Calculated properties

[MACE-MPA-0 (machine-learned potential)] LaTaO4 [Cmc21], -3.6% biaxial strain in the (001) plane: mean atomic volume = 14 Å3/atom [observed: unstrained LaTaO4 (Cmc21): volume = 13.72 Å³/atom (diffraction)]
[DFT (PBEsol)] ordered Ba0.5Sr0.5HfO3 [P4/mmm, no. 123]: mean atomic volume = 14 Å3/atom